Computed values

Task: estimate the r²SCANh result for Ag$_{24}$NO$_{32}$P$_7$ (space group I23, #197).
Answer: volume 13.4 A^3/atom

Q: What does r²SCAN+rVV10 give for SnHgRb$_2$Te$_4$ (space group I$\bar{4}$2m, #121)?
A: The volume is 36.0 A^3/atom.
Measurements on it find a volume of 35.31 Å³/atom (100 K, diffraction).

Q: What does r²SCAN give for InHf$_{24}$Si$_{15}$ (space group Imm2, #44)?
A: The volume is 18.2 A^3/atom.

Q: What does r²SCAN+rVV10 give for MoTa$_2$SeS$_5$ (space group Cm, #8)?
A: The volume is 19.4 A^3/atom.

Task: estimate the r²SCAN+rVV10 result for AlK$_3$Cs$_6$Sb$_4$ (space group P6$_3$/mmc, #194).
Answer: volume 42.5 A^3/atom
In experiments on it, the volume is 43.50 Å³/atom (diffraction).

Task: estimate the r²SCAN result for NiFeSb$_4$ (space group P2/m, #10).
Answer: volume 20.8 A^3/atom

Task: estimate the r²SCAN result for Ni$_4$NaAs$_3$ (space group P4/mmm, #123).
Answer: volume 14.8 A^3/atom

Task: estimate the r²SCAN result for Al$_2$MgS$_4$ (space group Fd$\bar{3}$m, #227).
Answer: volume 18.9 A^3/atom
When Al2MgS4 (Pnma) is measured, the volume is 19.10 Å³/atom (diffraction).

Task: estimate the r²SCAN result for TcTa$_{17}$Li$_{18}$O$_{36}$ (space group P3m1, #156).
Answer: volume 9.5 A^3/atom

Q: What does r²SCAN give for AgPtPS2 (space group Cmc21)?
A: The volume is 18.4 A^3/atom.

Task: estimate the r²SCAN+rVV10 result for tausonite (TiSrO$_3$).
Answer: volume 11.8 A^3/atom
In the lab, it shows a volume of 11.91 Å³/atom (diffraction).

Q: What does r²SCAN+rVV10 give for Bi$_3$La$_4$Te (space group R$\bar{3}$m, #166)?
A: The volume is 35.7 A^3/atom.